Simulation summary

Calculations on the sodium thallium oxide NaTlO<sub>2</sub> (R-3m) (-3% isotropic strain within the (0001) plane) with PBEsol+D3(BJ) yield an average volume per atom of 13 A^3/atom.
Calculations on NaLiSe (F-43m) with GGA-PBEsol yield an average volume per atom of 22 A^3/atom.
Calculations on zinc-blende AlP with r2SCAN meta-GGA yield an average volume per atom of 21 A^3/atom.
As measured, K (Im-3m) has a volume of 71.77 Å³/atom (66 K, diffraction). Calculations on K (Im-3m) with PET-OMAD-S (machine-learned potential) yield an average volume per atom of 71 A^3/atom.
When MgTe (P63mc) is measured, the volume is 32.42 Å³/atom (diffraction). With PW91, we obtain for wurtzite MgTe an average volume per atom of 34 A^3/atom.
Measurements on unstrained CaCN2 (R-3m) find a volume of 14.54 Å³/atom (diffraction). Calculations on CaCN2 (R-3m) (+1.6% biaxial strain in the (0001) plane) with r2SCAN meta-GGA yield an average volume per atom of 15 A^3/atom.
Experimentally, YCu2In (Fm-3m) has a volume of 17.98 Å³/atom (diffraction). Calculations on Heusler YCu2In (Fm-3m) with PET-OMAD-S (machine-learned potential) yield an average volume per atom of 17 A^3/atom.
With r2SCAN meta-GGA, we obtain for ordered Ge<sub>0.25</sub>Si<sub>0.75</sub> (P-4m2) an average volume per atom of 21 A^3/atom.
Measurements on Rb2S (Fm-3m) find a volume of 37.31 Å³/atom (diffraction). With PW91, we obtain for antifluorite Rb<sub>2</sub>S an average volume per atom of 40 A^3/atom.
With GGA-PBEsol, we obtain for GaBAs<sub>2</sub> (R-3m) an average volume per atom of 15 A^3/atom.
With GGA-PBEsol, we obtain for ordered Hf<sub>0.5</sub>Ti<sub>0.5</sub>N (P4/nmm) an average volume per atom of 10 A^3/atom.
As measured, Re (P63/mmc) has a volume of 14.71 Å³/atom (diffraction). Calculations on hcp Re (P6<sub>3</sub>/mmc) with GGA-PBE yield an average volume per atom of 15 A^3/atom.
Experimentally, WN (P-6m2) has a volume of 10.23 Å³/atom (diffraction). With GGA-PBEsol, we obtain for WN (P63/mmc) an average volume per atom of 10 A^3/atom.
Calculations on D022 VAl3 (I4/mmm) with PET-OMAD-S (machine-learned potential) yield an average volume per atom of 14 A^3/atom.
Calculations on RuNi intermetallic (R-3m) with GGA-PBEsol yield an average volume per atom of 12 A^3/atom.
Calculations on Ti2AlN (P63/mmc) (-1% biaxial strain in the (0001) plane) with AM05 yield an average volume per atom of 13 A^3/atom.
In the lab, Be (P63/mmc) shows a volume of 8.11 Å³/atom (diffraction). With r2SCAN meta-GGA, we obtain for Be (P63/mmc) an average volume per atom of 8 A^3/atom.
Measurements on PbTiO3 (P4mm) find a volume of 12.67 Å³/atom (158 K, diffraction). With GGA-PBEsol, we obtain for tetragonal PbTiO3 (P4mm) an average volume per atom of 13 A^3/atom.
Calculations on the tantalum aluminum boride TaAl<sub>2</sub>B<sub>6</sub> (R-3m) with GGA-PBE yield an average volume per atom of 9 A^3/atom.
Calculations on ordered AlAs<sub>0.75</sub>Sb<sub>0.25</sub> (P3m1) with GFN1-xTB (tight binding) yield an average volume per atom of 23 A^3/atom.
In the lab, ZnS (F-43m) at ambient pressure shows a volume of 19.84 Å³/atom (diffraction). Calculations on zinc-blende ZnS (F-43m) (at 6 GPa) with Stillinger-Weber (force field) yield an average volume per atom of 19 A^3/atom.
Experiment gives Pt (Fm-3m) a volume of 15.08 Å³/atom (diffraction). Calculations on Pt (Fm-3m) with DFT-LDA yield an average volume per atom of 15 A^3/atom.
Measurements on ReO3 (Pm-3m) at ambient pressure find a volume of 13.02 Å³/atom (diffraction). With GGA-PBE, we obtain for cubic ReO3 (Pm-3m) (at 10 GPa) an average volume per atom of 13 A^3/atom.
Calculations on gamma-TiAl (P4/mmm) (+2% uniaxial strain along [110]) with RPBE yield an average volume per atom of 17 A^3/atom.
Experiment gives ZrN (Fm-3m) at ambient pressure a volume of 11.99 Å³/atom (diffraction). Calculations on rock-salt ZrN (Fm-3m) (P = 10 GPa) with DFT-LDA yield an average volume per atom of 11 A^3/atom.
Calculations on Ti<sub>2</sub>RuMo intermetallic (P4/mmm) with SevenNet-l3i5 (machine-learned potential) yield an average volume per atom of 15 A^3/atom.
With GGA-PBEsol, we obtain for NiCuAl<sub>2</sub> intermetallic (P4/mmm) an average volume per atom of 12 A^3/atom.
Calculations on MgCN<sub>2</sub> (R-3m) (+2.4% isotropic strain within the (0001) plane) with GGA-PBE yield an average volume per atom of 12 A^3/atom.
Experiment gives unstrained Na3SbSe4 (I-43m) a volume of 26.38 Å³/atom (diffraction). With r2SCAN meta-GGA, we obtain for cubic Na3SbSe4 (I-43m) (+1% biaxial strain in the (001) plane) an average volume per atom of 27 A^3/atom.
With GGA-PBEsol, we obtain for ordered AlAs<sub>0.5</sub>Sb<sub>0.5</sub> (P-4m2) (P = 3 GPa) an average volume per atom of 25 A^3/atom.
Calculations on AuCuAl intermetallic (F-43m) with GGA-PBEsol yield an average volume per atom of 16 A^3/atom.
In experiments on Li (Im-3m), the volume is 21.63 Å³/atom (293 K, diffraction). Calculations on Li (Im-3m) with PET-OMAD-S (machine-learned potential) yield an average volume per atom of 20 A^3/atom.